{"formula": "CaAu", "sg": "#62", "xc": "DFT (PBE)", "volume [A^3/atom]": 25.8}
{"formula": "KSb₄F₁₃", "sg": "#82", "observed": "KSb4F13 (I4/m): volume = 16.42 Å³/atom (diffraction)", "xc": "r2SCAN meta-GGA", "volume [A^3/atom]": 16.1}
{"formula": "Ag2PdCl4", "sg": "Cmce", "observed": "volume = 23.43 Å³/atom (diffraction)", "xc": "r2SCAN+rVV10", "volume [A^3/atom]": 22.8}
{"formula": "KNa₃WO₅", "sg": "#2", "observed": "KNa3WO5 (C2/m): volume = 15.13 Å³/atom (diffraction)", "xc": "r2SCAN meta-GGA", "volume [A^3/atom]": 13.0}
{"formula": "AlVMoO₇", "sg": "#4", "observed": "AlVMoO7 (Pnma): volume = 13.99 Å³/atom (293 K, diffraction)", "xc": "r2SCAN meta-GGA", "volume [A^3/atom]": 14.9}
{"formula": "CdSb₂O₄", "sg": "#12", "xc": "r2SCAN+D4", "volume [A^3/atom]": 16.1}
{"formula": "CaAl₂Ge₂", "sg": "#164", "observed": "volume = 21.68 Å³/atom (293 K, diffraction)", "xc": "DFT (PBE)", "volume [A^3/atom]": 21.9}
{"formula": "Rb₃MoO₄(OH)", "sg": "#5", "xc": "r2SCAN meta-GGA", "volume [A^3/atom]": 18.8}
{"formula": "NiIn₂", "sg": "#225", "xc": "r2SCAN meta-GGA", "volume [A^3/atom]": 19.5}
{"formula": "SD-Li₂PO₂N", "xc": "r2SCAN meta-GGA", "volume [A^3/atom]": 9.5}
{"formula": "CaMgGa₂C₆", "sg": "#183", "xc": "r2SCAN meta-GGA", "volume [A^3/atom]": 13.0}
{"formula": "TlPb₂BiO₄", "sg": "#35", "xc": "r2SCAN+rVV10", "volume [A^3/atom]": 19.9}
{"formula": "NaBaP", "sg": "#189", "observed": "volume = 28.37 Å³/atom (diffraction)", "xc": "r2SCAN+rVV10", "volume [A^3/atom]": 28.1}
{"formula": "Ba₂CuO₂I", "sg": "#12", "observed": "Ba2CuO2I (P21/m): volume = 28.10 Å³/atom (diffraction)", "xc": "DFT (PBE)", "volume [A^3/atom]": 27.2}
{"formula": "ThCu2P2", "sg": "P4/nmm", "observed": "ThCu2P2 (P-3m1): volume = 18.18 Å³/atom (diffraction)", "xc": "r2SCAN meta-GGA", "volume [A^3/atom]": 16.4}
{"formula": "BaCu₂", "sg": "#191", "xc": "DFT (PBE)", "volume [A^3/atom]": 25.1}
{"formula": "CuAl₆", "sg": "#63", "xc": "r2SCAN meta-GGA", "volume [A^3/atom]": 15.7}
{"formula": "ordered Cs₀.₆Li₀.₄TlO₂", "sg": "#156", "xc": "r2SCAN meta-GGA", "volume [A^3/atom]": 16.2}
{"formula": "Sr2PdO3", "sg": "Immm", "observed": "volume = 15.10 Å³/atom (diffraction)", "xc": "r2SCAN+rVV10", "volume [A^3/atom]": 14.9}
{"formula": "lithium indium diselenide", "sg": "#166", "xc": "r2SCAN meta-GGA", "volume [A^3/atom]": 21.7}
{"formula": "NdMg₂Ni", "sg": "#63", "xc": "r2SCAN meta-GGA", "volume [A^3/atom]": 22.5}
{"formula": "indium oxyfluoride", "sg": "#70", "observed": "volume = 12.48 Å³/atom (diffraction)", "xc": "r2SCAN meta-GGA", "volume [A^3/atom]": 13.2}
{"formula": "Re₄₇Sn", "sg": "#189", "xc": "DFT (PBEsol)", "volume [A^3/atom]": 14.6}
{"formula": "Ta₂Pd", "sg": "#129", "xc": "r2SCAN meta-GGA", "volume [A^3/atom]": 16.9}
{"formula": "NiAs-type PtPb", "observed": "volume = 21.49 Å³/atom (diffraction)", "xc": "r2SCAN meta-GGA", "volume [A^3/atom]": 22.3}
{"formula": "La4Rh6Pd7", "sg": "Im-3m", "xc": "r2SCAN meta-GGA", "volume [A^3/atom]": 18.5}
{"formula": "rock salt hafnium nitride", "observed": "volume = 11.53 Å³/atom (diffraction)", "xc": "r2SCAN meta-GGA", "volume [A^3/atom]": 11.6}
{"formula": "cesium bismuthide", "sg": "#225", "xc": "r2SCAN+rVV10", "volume [A^3/atom]": 49.0}
{"formula": "Ti6Ga2C5", "sg": "P-3m1", "xc": "r2SCAN meta-GGA", "volume [A^3/atom]": 12.0}
{"formula": "ZrS₂Cl₂", "sg": "#14", "xc": "HSE06+D3", "volume [A^3/atom]": 23.8}
{"formula": "scheelite-type calcium selenate", "xc": "r2SCAN meta-GGA", "volume [A^3/atom]": 12.4}
{"formula": "O3-NaScO2", "sg": "R-3m", "observed": "volume = 11.77 Å³/atom (diffraction)", "xc": "r2SCAN meta-GGA", "volume [A^3/atom]": 11.7}